With r2SCAN+rVV10, we obtain for VCsCl2F in #63 a largest atomic moment of 2.11 μB, a magnetisation of 0.00 T and a lead of parallel spins over the best other order of -145 meV per magnetic atom.

Calculations on Mn3Tl2Cl8 in #166 with r2SCAN+U+rVV10 (remark: the magnetic order is undecided) yield a largest atomic moment of 4.49 μB, a magnetisation of 0.00 T and a lead of parallel spins over the best other order of 0.0 meV per magnetic atom.

Calculations on Tc3WN3Cl9 in #8 with r2SCAN+U+rVV10 yield a largest atomic moment of 1.05 μB, a magnetisation of 0.00 T and a lead of parallel spins over the best other order of -54 meV per magnetic atom.

With r2SCAN, we obtain for EuB2O3F2 in #14 (remark: the magnetic order is undecided) a largest atomic moment of 6.77 μB, a magnetisation of 1.03 T and a lead of parallel spins over the best other order of -1 meV per magnetic atom.

As measured, EuO (Fm-3m) has an ordered moment of 6.9 μB (rock salt, for Eu) and a saturation magnetisation of 2.4 T (0 K). With r2SCAN+rVV10, we obtain for EuO in #225 a largest atomic moment of 6.63 μB, a magnetisation of 2.57 T, a size of the spin polarisation at Fermi level of 83 % and a lead of parallel spins over the best other order of 21 meV per magnetic atom.

Calculations on MnMoB2 in #26 with r2SCAN yield a largest atomic moment of 2.67 μB, a magnetisation of 0.80 T, a size of the spin polarisation at Fermi level of 3 % and a lead of parallel spins over the best other order of 31.8 meV per magnetic atom.

Calculations on MnRbBr2Cl2 in #148 with PBE yield a largest atomic moment of 3.46 μB, a magnetisation of 0.23 T and a lead of parallel spins over the best other order of 57 meV per magnetic atom.

Calculations on TcAc2NiO6 in #14 with r2SCAN+U yield a largest atomic moment of 1.70 μB, a magnetisation of 0.00 T and a lead of parallel spins over the best other order of -1 meV per magnetic atom.

With r2SCAN, we obtain for Li2Mn3O7B2 in #9 a largest atomic moment of 4.03 μB, a magnetisation of 0.40 T and a lead of parallel spins over the best other order of -100 meV per magnetic atom.

Calculations on AlMn5Te8 in #156 with r2SCAN+rVV10 yield a largest atomic moment of 4.39 μB, a magnetisation of 0.00 T, a size of the spin polarisation at Fermi level of 0.0 % and a lead of parallel spins over the best other order of -146 meV per magnetic atom.

In experiments on MnO (Fm-3m), the ordered moment is 5 μB (for Mn, neutron diffraction). With r2SCAN+U, we obtain for MnO in #31 a largest atomic moment of 4.02 μB, a magnetisation of 0.00 T and a lead of parallel spins over the best other order of -127 meV per magnetic atom.

Calculations on Fe7CuO12 in #5 with r2SCAN+U yield a largest atomic moment of 3.90 μB, a magnetisation of 0.38 T and a lead of parallel spins over the best other order of -187 meV per magnetic atom.

With r2SCAN, we obtain for ReHfSr2O6 in #190 a largest atomic moment of 1.02 μB and a magnetisation of 0.00 T.

With r2SCAN, we obtain for Ni4MgLi3O8 in #12 (remark: the magnetic order is undecided) a largest atomic moment of 1.62 μB, a magnetisation of 0.42 T, a size of the spin polarisation at Fermi level of 100 % and a lead of parallel spins over the best other order of 0.0 meV per magnetic atom.

With r2SCAN+U, we obtain for Rb2NiF5 in P4/mmm a largest atomic moment of 0.91 μB, a magnetisation of 0.00 T and a lead of parallel spins over the best other order of -73 meV per magnetic atom.

With r2SCAN, we obtain for RbCuF4 in Cmcm a largest atomic moment of 1.06 μB, a magnetisation of 0.00 T and a lead of parallel spins over the best other order of -281 meV per magnetic atom.

Experimentally, CuSr2O2Cl2 (I4/mmm) has an ordered moment of 0.34 μB (for Cu, neutron diffraction). With r2SCAN+rVV10, we obtain for CuSr2O2Cl2 in #139 a largest atomic moment of 0.50 μB, a magnetisation of 0.00 T and a lead of parallel spins over the best other order of -78 meV per magnetic atom.

Calculations on CeAsS in #129 with PBEsol (remark: the magnetic order is undecided) yield a largest atomic moment of 0.37 μB, a magnetisation of 0.00 T, a size of the spin polarisation at Fermi level of 0.0 % and a lead of parallel spins over the best other order of -2 meV per magnetic atom.

Experiment gives FeSO4 (CrVO4 type, Cmcm) an ordered moment of 4.1 μB (for Fe). With r2SCAN+U, we obtain for FeSO4 in #131 a largest atomic moment of 3.43 μB, a magnetisation of 0.00 T and a lead of parallel spins over the best other order of -7.3 meV per magnetic atom.

Calculations on CoBa2O3 in #129 with r2SCAN yield a largest atomic moment of 2.37 μB and a magnetisation of 0.00 T.

Calculations on Os5Ta4Gd in #10 with r2SCAN yield a largest atomic moment of 7.10 μB, a magnetisation of 0.50 T, a size of the spin polarisation at Fermi level of 10 % and a lead of parallel spins over the best other order of 0.0 meV per magnetic atom.

When VCsI3 (P63/mmc) is measured, the ordered moment is 1.64 μB (CsNiCl3 type, for V, neutron diffraction). With r2SCAN+U+rVV10, we obtain for VCsI3 in #194 a largest atomic moment of 2.66 μB, a magnetisation of 0.00 T and a lead of parallel spins over the best other order of -61 meV per magnetic atom.

Calculations on PdPO4 in C2/c with r2SCAN yield a largest atomic moment of 0.56 μB, a magnetisation of 0.00 T and a lead of parallel spins over the best other order of -6 meV per magnetic atom.

Calculations on TiF3 in #193 with r2SCAN+rVV10 yield a largest atomic moment of 0.47 μB, a magnetisation of 0.00 T and a lead of parallel spins over the best other order of -66 meV per magnetic atom.